We ran rVV10 on molybdenum ditelluride (P2_1/m, no. 11) and found that its ΔH_f is -0.17 eV atom⁻¹. Experimentally, it has a formation enthalpy of -84 kJ/mol (powder, 298.15 K, quoted from O'Hare and Hope). When Ba5SrTiO8 (Immm, no. 71) is calculated with r2SCAN, the ΔH_f is -2.95 eV atom⁻¹. We ran mBEEF on CoIn4 (Pm-3m, no. 221) and found that its ΔH_f is 0.05 eV atom⁻¹. We ran r2SCAN on Ag2IrCu21 (P2/m, no. 10) and found that its ΔH_f is 0.06 eV atom⁻¹. When Ca3Ag2Ge4 (C2/m, no. 12) is calculated with PBEsol, the ΔH_f is -0.50 eV atom⁻¹. We ran r2SCAN on MgTi2C (R-3m, no. 166) and found that its ΔH_f is -0.59 eV atom⁻¹. When La4PtNi2Pd (Pmm2) is calculated with PET-OMat-S (machine-learned potential), the ΔH_f is -0.65 eV atom⁻¹. We ran HSE06+D3(BJ) on a 2D sheet of In5Ga3Te4Se4 (Cm, no. 8) (thickness 1 layer) (remark: doubtful: it includes the strain energy of another functional's geometry) and found that its ΔH_f is -0.25 eV atom⁻¹. When SrCa2V2O8 (C2/m) is calculated with r2SCAN, the ΔH_f is -3.12 eV atom⁻¹. We ran TM on Zr6IrBiSb (P-6, no. 174) and found that its ΔH_f is -0.67 eV atom⁻¹. When BaSrCa2Sn2 (Pmn21) is calculated with PBEsol, the ΔH_f is -0.72 eV atom⁻¹. We ran r²SCAN+SOC on Cu3AuLi16 (I4/m) and found that its ΔH_f is -0.04 eV atom⁻¹. We ran r²SCAN+D3(BJ) on a 2D sheet of Sn3S4Se2 (C2/m, no. 12) (thickness 1 layer) and found that its ΔH_f is -0.46 eV atom⁻¹. When Co6Zn2CdSi3 (Cmmm) is calculated with PBEsol (remark: doubtful: it relaxed to a cell whose proportions differ from the given one's by over 8%), the ΔH_f is -0.37 eV atom⁻¹. We ran TM on Zr4AsSe2S3 (C2/m, no. 12) (remark: doubtful: it includes the strain energy of another functional's geometry) and found that its ΔH_f is -1.50 eV atom⁻¹. We ran PBEsol on La2Cu2GeSn (P-6m2, no. 187) and found that its ΔH_f is -0.62 eV atom⁻¹. We ran r2SCAN on Mg4In2N (I4_1/amd, no. 141) and found that its ΔH_f is -0.40 eV atom⁻¹. When Pt10NiPd (Cm) is calculated with MACE-MPA-0 (machine-learned potential), the ΔH_f is 0.03 eV atom⁻¹. When CoPTe (P2_1/c, no. 14) is calculated with BLYP (remark: doubtful: it includes the strain energy of another functional's geometry), the ΔH_f is -0.01 eV atom⁻¹. We ran PBEsol on Ba3Sr2Ca (Cmmm, no. 65) and found that its ΔH_f is 0.02 eV atom⁻¹. We ran HSE06 on Ag7Cu2 (C2/m, no. 12) and found that its ΔH_f is 0.03 eV atom⁻¹. We ran LDA on PbZrO3 (R3c) and found that its ΔH_f is -2.82 eV atom⁻¹. We ran PBEsol on PdRh2Se4 (Fd-3m, no. 227) and found that its ΔH_f is -0.42 eV atom⁻¹. When V3W3Ge2 (R32, no. 155) is calculated with r2SCAN, the ΔH_f is -0.22 eV atom⁻¹.